Calculated properties

Zr5W3 (P4/mmm); SevenNet-l3i5 (machine-learned potential) (remark: doubtful: it relaxed to a cell whose proportions differ from the given one's by over 8%); bulk modulus: 119 GPa
MgIn2HfO6 (R-3); GLLB-SC; mean electron mass: 0.41 electron masses
NbRu5Ge4 (P4/mmm); r2SCAN+SOC (remark: doubtful: it includes the strain energy of another functional's geometry); energy of formation: -0.24 eV per atom
C4HClN2S2 (P21/c); vdW-DF2; volume: 17.2 Å³ per atom [measured: volume = 16.40 Å³/atom (100 K, diffraction)]
CsNa2Au3Sb2 (R-3m); hybrid DFT (HSE06); calculated smallest direct gap: 1.016 eV; median energy of the optical transitions: 2.934 eV
Yb2AgAuIn4 (Amm2); hybrid DFT (HSE06); calculated band gap: 0.00 eV
Li2CdGeS3Se (Cm); SCAN (remark: doubtful: it includes the strain energy of another functional's geometry); energy of formation: -0.97 eV per atom
NbMn3Te4 (P-43m); DFT (PBEsol); spin polarisation near the Fermi level: -65.23 %; largest spin moment on one atom: 3.748 μB
Co4Ag3 (R-3m), -0.75% uniaxial strain along [11-20]; DFT (r2SCAN); density of states within about 0.2 eV of the Fermi level: 0.583 states/eV per atom; spin polarisation near the Fermi level: -56.45 %; largest spin moment on one atom: 1.992 μB; energy relative to the unstrained cell: 0.381 meV/atom; uniaxial stress, positive in tension: -1.338 GPa
SiO2 (P1), +2% uniaxial strain along [100]; DFT (PBEsol) (remark: doubtful: it relaxed to a cell whose proportions differ from the given one's by over 8%); volume: 17.4 Å³ per atom [measured: unstrained SiO2 (P1): volume = 14.74 Å³/atom (diffraction)]
HfSn3S6Se2 (C2); SevenNet-l3i5 (machine-learned potential); bulk modulus: 33 GPa
PtSnMoSe6 (P3m1); rev-vdW-DF2; volume: 22.7 Å³ per atom